When orthorhombic MgZnO2 [Cmmm] is calculated with SevenNet-l3i5+D3(BJ) (machine-learned potential), the volume is 13 Å³/atom.
When Mg2ZnO3 [P21/m] is calculated with SevenNet-l3i5+D3(BJ) (machine-learned potential), the volume is 10 Å³/atom.
When wurtzite SiGe [P63mc] is calculated with MACE-MPA-0 (machine-learned potential), the volume is 22 Å³/atom.
When rhombohedral Sb2SSeTe [R3m] is calculated with PET-MAD-S 1.6+D3(BJ) (machine-learned potential), the volume is 28 Å³/atom.
When trigonal Au3CuBi2In2Sn [P3m1] is calculated with PBE+D3(BJ), the volume is 24 Å³/atom.
We ran Tersoff (force field) on hexagonal-diamond germanium [P6_3/mmc] and found that its volume is 23 Å³/atom. When Ge (Fd-3m) is measured, the volume is 22.63 Å³/atom (298 K, diffraction).
When orthorhombic Hf2SnGeO8 [Immm] is calculated with MACE-MPA-0 (machine-learned potential), the volume is 12 Å³/atom.
When monoclinic Fe2AlGaF10 [C2/m] is calculated with PBE, the volume is 13 Å³/atom.
We ran PBEsol on hexagonal MgCdZnTe3 [P6_3mc] and found that its volume is 32 Å³/atom.
When hexagonal gallium(II) sulfide (GaS) [P6_3mc] is calculated with LDA, the volume is 21 Å³/atom. Measurements on GaS (P63/mmc) find a volume of 21.57 Å³/atom (diffraction).
We ran PET-MAD-S 1.6 (machine-learned potential) on trigonal SnGe3 [P3m1] and found that its volume is 26 Å³/atom.
When monoclinic zirconium titanate (ZrTiO4) [C2/m] is calculated with rigid-ion Morse (force field), the volume is 13 Å³/atom.
When TiNiS2 [Imm2] is calculated with MACE-MPA-0 (machine-learned potential), the volume is 15 Å³/atom.
When cubic NbAl12 [Im-3] is calculated with PET-MAD-S 1.6 (machine-learned potential), the volume is 17 Å³/atom.
We ran PBE on cubic Al4Sb3N [P-43m] and found that its volume is 24 Å³/atom.
We ran PBE+D3(BJ) on monoclinic Sn5S7Se3 [Cm] and found that its volume is 23 Å³/atom.